[optB86b-vdW] Ir3Se8 [R-3, #148]: cell volume per atom = 19.7 A^3/atom
[r2SCAN+rVV10] SrZnO2 [Pnma, #62]: cell volume per atom = 13.6 A^3/atom; vs experiment: volume 13.90 Å³/atom (diffraction)
[r2SCAN meta-GGA] Cu2ZrGa [Fm-3m, #225]: cell volume per atom = 14.8 A^3/atom
[r2SCAN+U] AlCrW2O8 [P2/c, #13]: cell volume per atom = 10.3 A^3/atom